Simulation summary

Compound, Symmetry, observed, Functional, Mean atomic volume [Å^3/atom]
MgHfPdIn, No. 216, -, DFT-r2SCAN, 19.0
Cm2SiO4(CO3), No. 2, -, DFT-r2SCAN, 12.2
Sc3ZrGe2C2, No. 156, -, DFT-r2SCAN, 16.6
Zr(H2PO4)(PO4)·2H2O, No. 4, volume = 11.48 Å³/atom (diffraction), r2SCAN+rVV10, 11.2
TlSrPSe4, No. 11, -, r2SCAN+rVV10, 28.4
Y2IrPd, No. 123, -, DFT-r2SCAN, 20.6
FrMn5Se8, No. 12, -, DFT-r2SCAN, 23.4
La2CoIr3Si4, No. 115, -, DFT-r2SCAN, 17.4
PmCl2F, No. 160, -, r2SCAN+rVV10, 22.5
ZrNi2Ge2, No. 129, -, DFT-r2SCAN, 14.6
rock-salt ScSb, Fm-3m, volume = 24.87 Å³/atom (diffraction), r2SCAN+rVV10, 25.1
Eu(HF)(BF4)2F, No. 11, -, DFT-r2SCAN, 11.6
C15H13NO5, No. 1, -, r2SCAN+rVV10, 9.1
LaPd3In2, No. 62, -, DFT-r2SCAN, 20.1
YRhAl, Pnma, -, DFT-r2SCAN, 19.1
La3Cu4P4F2, No. 139, -, DFT-r2SCAN, 16.7